DFT results

* tetragonal Ca3TiO5 (I4/mcm, no. 140): hybrid DFT (HSE06) calculated band gap E_g 4.43 eV
* Tc3Pd (P63/mmc), (0001) surface: RPA, on RPBE's structures E_ads(H) from the RPA -0.96 eV, RPA adsorption energy of CO -1.35 eV, atomic hydrogen adsorption energy minus CO adsorption energy within the random-phase approximation (RPA) 0.40 eV
* hexagonal ScPtIn (P-62m, no. 189): DFT (r2SCAN) total magnetic moment per atom 0.00 μ_B/atom
* ternary skutterudite Ge3Ir2S3 (R-3): r²SCAN+rVV10 total magnetic moment per atom 0.00 μ_B/atom
* AlSb: hybrid DFT (HSE06) volume 29.4 A^3/atom [measured: volume = 28.86 Å³/atom (diffraction)]
* triclinic Lu16Cu15NiO48 (P-1, no. 2): r²SCAN+U (remark: the magnetic order is undecided) maximum local moment m_max 0.98 Bohr magnetons, spontaneous magnetization 0.01 T, min(E_non-FM) − E_FM 0.0 meV per magnetic atom
* tetragonal Ag2MgSnTe4 (I-42m, no. 121), (001) surface plane: DFT (r2SCAN) specific surface energy 0.21 J m-2
* KBi2 (Fd-3m), (110) surface: r²SCAN+rVV10 vacuum work function 3.41 eV
* monoclinic Sc2FeSi2 (C2/m, no. 12): DFT (r2SCAN) elongation of the equilibrium morphology 1.16, flatness of the equilibrium crystal habit 1.17, largest {hkl} Wulff area fraction 23 %, weighted surface energy of the Wulff shape 1.583 J m-2, energy of formation for a particle 5 nanometres in size -0.511 eV per atom, equilibrium morphology sphericity 0.92
* GaCrO3 (R-3), neutral O vacancy: r²SCAN+U ΔM_tot per vacancy 0.00 Bohr magnetons
* hexagonal ErCo3Ni2 (P6/mmm, no. 191): DFT (r2SCAN) heat of formation -0.18 eV per atom
* tetragonal LaCuAl3 (I4mm, no. 107): DFT (r2SCAN) K_0 86 GPa
* orthorhombic ZrPtZn (Cmcm, no. 63), (001) surface plane: DFT (r2SCAN) (remark: on (001), O next to Zr, H to Pt and Zr) dissociation barrier of adsorbed H2O (r2SCAN) 0.40 eV, TS energy for H2O bond scission calculated with the r2SCAN meta-GGA -0.624 eV, r2SCAN dissociative adsorption energy of H2O (adjacent fragments) -1.59 eV
* orthorhombic Ba2La2Se5 (Cmcm, no. 63): DFT (r2SCAN) heat of formation -2.34 eV per atom
* orthorhombic In4As3P (Pmm2, no. 25), point defect Ca_In: r²SCAN+rVV10, against HSE06's band edges acceptor level above the VBM 0.06 eV, ionisation energy of the defect's deepest level with respect to the closer band edge 0.06 eV
* monoclinic Mg2CdSe3 (Cc, no. 9): r²SCAN+U, scaled to measurement Mn²⁺ luminescence energy from r2SCAN+U 2.33 eV